Calculated properties

| Formula | Symmetry | Case | Method | Theoretical max. energy gap near E_F [eV] | Theoretical gap between the highest occupied and lowest unoccupied levels [eV] | expt. |
|---|---|---|---|---|---|---|
| KThCuS3 | Cmcm, #63 | neutral S vacancy defect (Vac_S) (6-fold site), 36-atom cell | GGA-PBEsol | 1.047 | 0.473 | undoped KThCuS3 (Cmcm): optical gap = 2.95 eV (at an unstated temperature, by optical spectroscopy) |